TiV3Al2C2 (P3m1); r2SCAN; net magnetic moment 0.00 μB/atom
Sr$_{3}$Ga$_{2}$As$_{4}$ (C2/c, #15); HSE06; calculated least direct gap 1.47 eV
TlAu$_{3}$Se$_{2}$ (P$\bar{3}$m1, #164); r2SCAN+rVV10; density 10.10 g/cm³; cohesive energy 3.31 eV/atom
Fe$_{4}$O$_{6}$·3H$_{2}$O (P1, #1); r2SCAN+rVV10; largest atomic moment 3.80 μB; magnetisation 0.00 T; lead of parallel spins over the best other order -382 meV per magnetic atom
Mn$_{7}$Co$_{3}$Ga$_{2}$C$_{2}$ (I4/mmm, #139); r2SCAN; net magnetic moment 1.46 μB/atom
rutile HfO2 (P42/mnm); HSE06; calculated least direct gap 5.65 eV; density 9.26 g/cm³; vs observed: HfO2 (phase not stated): smallest direct gap = 5.9 eV, density = 10.108 g/cm³ (X-ray diffraction)
La4Te3I (C2/m); r2SCAN; net magnetic moment 0.00 μB/atom
Ca$_{3}$Mg$_{3}$Sb$_{4}$ (R3m, #160); HSE06; calculated band gap 1.36 eV
Rb$_{2}$FeF$_{4}$ (I4/mmm, #139), element: Fe; PBEsol+U+V (U and V by linear response); largest moment of an atom by PBEsol+U+V 3.38 μB
PtGaAl (F-43m); r2SCAN; volume 17.2 Å³/atom
FrRa$_{2}$SbBr$_{2}$ (P$\bar{3}$m1, #164); r2SCAN+rVV10; calculated least direct gap 1.57 eV
SrPuO$_{4}$ (C2/m, #12); r2SCAN; formation energy -2.95 eV/atom
Nb6Ni7Ga6 (P3m1); PBE; formation energy -0.35 eV/atom
cobalt trifluoride (CoF$_{3}$) (C2/c, #15); r2SCAN+U; lead of parallel spins with both orders on one structure -139.9 meV per magnetic atom; change of the lead of parallel spins for each 1% more volume -2.91 meV per magnetic atom; excess volume of parallel spins over the opposed order -3.17 %; size of the moments with parallel spins over that in the opposed order 1.02
CuPtF$_{6}$ (I4/m, #87); r2SCAN; largest atomic moment 0.78 μB; magnetisation 0.10 T; lead of parallel spins over the best other order 1 meV per magnetic atom
K$_{2}$W$_{3}$Mo$_{3}$Se$_{6}$ (P31m, #157); r2SCAN+rVV10; density 6.91 g/cm³; energy above competing phases 30 meV/atom; cohesive energy 5.07 eV/atom
PbB2O3F2 (Iba2); r2SCAN+rVV10; volume 10.5 Å³/atom
CsCl-type VFe; PBE; density 7.42 g/cm³; cohesive energy 5.28 eV/atom; states at Fermi level 1.27 per eV per atom
TiFe$_{4}$Co$_{5}$ (P4/m, #83); r2SCAN; formation energy -0.24 eV/atom
TiFeAs (P$\bar{6}$2m, #189), double counting: fixed, kelvin: 600; PBEsol+DMFT at 600 K with a fixed double counting, paramagnetic; paramagnet's gap by DMFT 0.0 eV; mass enhancement by DMFT 2.9; electronic heat capacity coefficient γ by DMFT, per formula unit 46.0 mJ/(mol K²); paramagnet's largest lasting local moment along one axis by DMFT 1.2 μB; largest instantaneous local moment along one axis by DMFT 1.99 μB
PdSn$_{2}$Bi (P$\bar{3}$m1, #164); r2SCAN; density 8.87 g/cm³; energy above competing phases 56 meV/atom; cohesive energy 3.42 eV/atom; states at Fermi level 0.35 per eV per atom
LiRuSn$_{4}$ (I4/mcm, #140); PBE; calculated band gap 0.00 eV
CaMnO2 (Pmmn); PBEsol; net magnetic moment 0.00 μB/atom
potassium tetrafluoronickelate(II) (K$_{2}$NiF$_{4}$) (I4/mmm, #139), element: Ni; PET-OMat, harmonic (on a structure that the potential relaxed and DFT didn't); lowest optical phonon at Γ (negative if imaginary) by a learned potential 106 cm⁻¹; highest phonon at Γ without the LO shift by a learned potential 414 cm⁻¹; lowest phonon among the waves that double the cell (negative if imaginary) by a learned potential 45 cm⁻¹; most imaginary phonon (negative, or 0 if there is none) by a learned potential 0 cm⁻¹; top of the phonon spectrum by a learned potential 497 cm⁻¹; mean phonon frequency by a learned potential 202 cm⁻¹
GeSb$_{2}$O$_{6}$ (P312, #149); HSE06; calculated band gap 2.78 eV
tantalum ditelluride (TaTe$_{2}$) (R3m, #160); r2SCAN+rVV10; volume 27.4 Å³/atom; vs observed: TaTe2 (C2/m): volume = 26.32 Å³/atom (diffraction)
cesium hexafluorobismuthate (CsBiF$_{6}$) (R$\bar{3}$, #148); r2SCAN; shear modulus 7 GPa; Young's modulus 18 GPa
LuMgRh4Sn2 (R-3m); r2SCAN; largest atomic moment 0.20 μB; magnetisation 0.07 T; size of the spin polarisation at Fermi level 35 %; lead of parallel spins over the best other order 4 meV per magnetic atom
Mn$_{4}$FeSb$_{5}$ (P6$_{3}$/mmc, #194); r2SCAN; net magnetic moment 1.78 μB/atom
KNaLaTaO$_{5}$ (P4/nmm, #129); r2SCAN; formation energy -3.00 eV/atom
YZrI$_{6}$ (P2/m, #10); r2SCAN+rVV10; calculated band gap 0.29 eV
low-cristobalite gallium phosphate; PBE; shear modulus 24 GPa; Young's modulus 51 GPa